Computed values

tin telluride (space group Pnma) (-1% biaxial strain in the (100) plane) was studied in HSE06, where its theoretical lowest direct bandgap equals 0.809 eV. As measured, unstrained SnTe (rock-salt, Fm-3m) has a band gap of 0.3 eV (0 K, direct). Within MS2, AgH4MoNS4 (space group I-4) is found to have a theoretical lowest direct bandgap of 1.772 eV. GeBiTe2Se (space group C2) (+1% biaxial strain in the (001) plane, other dimensions held) was studied in HSE06+D3(BJ), where its theoretical lowest direct bandgap equals 0.480 eV, its strain energy per atom equals 1.751 meV/atom and its average in-plane stress (tensile positive) equals 0.916 GPa. Within LC-ωPBE, Be3Hg2ZnS6 (space group P3m1) is found to have a theoretical lowest direct bandgap of 6.363 eV. delafossite ScCuO2 (space group R-3m) was studied in r²SCAN+D3(BJ)-ATM, where its theoretical lowest direct bandgap equals 2.461 eV. Experimentally, ScCuO2 (R-3m) has an optical gap of 3.88 eV (3-layer polytype, powder, UV-vis absorption spectra). BeZnTe2 (space group R3m) (+1.2% biaxial strain in the (0001) plane) was studied in r2SCAN, where its theoretical lowest direct bandgap equals 2.447 eV. MgY4Se7 (space group Cm) (+2% uniaxial strain along [010]) was studied in DD-RSH-CAM, where its theoretical lowest direct bandgap equals 2.254 eV. Within LDA, CsBiS2 (space group R3m) is found to have a theoretical lowest direct bandgap of 1.426 eV. As measured, CsBiS2 (β, CsSbS2 type, P21/c) has a band gap of 1.43 eV.